Simulation summary

Crystal & Symmetry & System & measured & Method & Remark & IP [eV] \\
\hline
GaTe & R3m & 2D slab, 2-layer stack & GaTe (C2/m): ionisation energy = 4.95 eV & PBE+D3(BJ) & doubtful & 4.88 \\
ordered YSc$_{0.5}$In$_{0.5}$N$_2$ & C2/m & (010) facet, d$_{slab}$ = 8.4 Å & - & r2SCAN+D3(BJ)-ATM & - & 3.49 \\
CsO$_3$Cl & Pmn2$_1$ & (100) facet, d$_{slab}$ = 13.1 Å & - & r²SCAN & - & 6.57 \\
AgCuClBr & P3m1 & (11$\bar{2}$0) facet, d$_{slab}$ = 7.9 Å & - & GGA-PBEsol & - & 5.55 \\
PbSe & Cmcm & 2D slab, number of layers: 1 & - & rev-vdW-DF2 & - & 4.63 \\
SnO$_2$ & - & (110) slab, approximately 7 Å thick, with Hf on the outermost Sn sites & - & DFT-LDA & - & 6.19 \\
3C-AlN & - & (110) facet, d$_{slab}$ = 6.2 Å & AlN (P63mc): ionisation energy = 9.5 eV (air-exposed epitaxial film, unchanged after sputter and anneal, synchrotron ARUPS) & LAK & - & 5.93 \\
MoSeTe & P$\bar{3}$m1 & 2D slab, 2-layer stack & - & PBE+D3(BJ) & - & 4.10 \\
SnCdTe$_2$ & R$\bar{3}$m & (11$\bar{2}$0) facet, d$_{slab}$ = 8.9 Å & - & optB86b-vdW & - & 4.76 \\
BiSbSTe$_2$ & R3m & 2D slab, 2-layer stack & - & r2SCAN+rVV10 & doubtful & 5.11 \\
ordered GeS$_{0.5}$Se$_{0.5}$ & Pmc2$_1$ & 2D slab, 2-layer stack & GeS0.5Se0.5 (alloy, Pnma): ionisation energy = 5.6 eV (XPS) & HSE06@PBE & doubtful & 4.90 \\
ordered AlP$_{0.4}$As$_{0.6}$ & R3m & (11$\bar{2}$0) facet, d$_{slab}$ = 4.0 Å & - & vdW-DF2 & - & 5.82 \\
monoclinic HfO$_2$ & - & (001) facet, d$_{slab}$ = 7.9 Å & - & HSE06@PBE & - & 8.44 \\
ordered InTe$_{0.25}$S$_{0.75}$ & - & 2D slab & - & PBE+D3(BJ) & doubtful & 5.56 \\
Ga$_2$NAs & P3m1 & (11$\bar{2}$0) facet, d$_{slab}$ = 7.3 Å & - & rSCAN & - & 5.26 \\
InBr & Cmcm & 2D slab, 2-layer stack & - & rev-vdW-DF2 & - & 4.64 \\
beta-Ga$_2$Se$_3$ & Cc & (010) facet, d$_{slab}$ = 5.8 Å & - & GGA-PBE & - & 5.42 \\
wurtzite BN & - & (11$\bar{2}$0) facet, d$_{slab}$ = 5.1 Å & - & GGA-PBE & - & 6.57 \\
Ga$_2$AlP$_3$ & P3m1 & (11$\bar{2}$0) facet, d$_{slab}$ = 9.7 Å & - & GGA-PBE & - & 5.46 \\
beta-Ga$_2$O$_3$ & C2/m & (100) facet, d$_{slab}$ = 5.9 Å & - & PBE+D3(BJ) & - & 6.95 \\
PtS$_2$ & P$\bar{3}$m1 & 2D slab, 4-layer stack & - & HSE & - & 5.75 \\
ordered W$_{0.5}$Mo$_{0.5}$Se$_2$ & Pmma & 2D slab, 2-layer stack & - & DFT-LDA & - & 5.26 \\
KI & Fm$\bar{3}$m & (001) facet, d$_{slab}$ = 18.0 Å & KI (Fm-3m): ionisation energy = 7.19 eV (photoelectric threshold) & GGA-PBE & - & 5.73 \\
ordered In$_{0.5}$Ga$_{0.5}$Sb & Pmn2$_1$ & (100) facet, d$_{slab}$ = 8.8 Å & - & r²SCAN & - & 4.97 \\